Formula, Symmetry, measured, Functional, V/N [Å3/atom]
LiFeP₂O₇, P2₁, volume = 11.51 Å³/atom (diffraction), r2SCAN+U, 12
ThUN2, I41/amd, -, r²SCAN, 16
Y₂SbS₃I₃, P2₁/m, -, r2SCAN+D4, 35
MgP₂O₆, I4̄2m, -, PBE, 20
LiTl3F6, Fm-3m, -, HSE06, 16
hexagonal Ni₂P, -, volume = 11.17 Å³/atom (diffraction), r²SCAN, 11
Zr₂Ir₃PtCu₂, Cmmm, -, r²SCAN, 15
Na2C6O, P-3m1, -, r2SCAN+rVV10, 12
Rb₂CuTaS₄, C2, Rb2CuTaS4 (Fddd): volume = 28.19 Å³/atom (diffraction), r2SCAN+rVV10, 27
ZnB₂O₄, Pc, -, PBE, 9
LiMnAs, P4₂22, LiMnAs (P4/nmm): volume = 18.72 Å³/atom (diffraction), r²SCAN, 18
Sr2MnTiO6, Fm-3m, -, r²SCAN, 11
Fe₅N, I4/m, -, r²SCAN, 11
CrO₂, I4/m, CrO2 (P42/mnm): volume = 9.50 Å³/atom (diffraction), r2SCAN+U, 12
Li₄GeO₄, P1̄, Li4GeO4 (Cmcm): volume = 9.60 Å³/atom (diffraction), r²SCAN, 10
MgZr₂H₆, R3̄m, -, r²SCAN, 9
SbBO3, P213, -, r²SCAN, 24
Cr₃TeBr₄Cl₃, P3m1, -, r2SCAN+rVV10, 25
NaSrCu₂F₇, C2/c, -, r²SCAN, 13
Ti2Nb3Rh3C, P63/mcm, -, r²SCAN, 15
Tl2Hg3S4, P3m1, "Tl2Hg3S4 (C2/c): volume = 25.07 Å³/atom (293 K, diffraction)", r2SCAN+rVV10, 27
BiOF, P4₂/m, BiOF (P4/nmm): volume = 14.57 Å³/atom (diffraction), HSE06, 19
Ca₆HgPbO₂, Fm3̄m, -, r²SCAN, 22
HfTiSi, I4/mmm, -, PBE, 17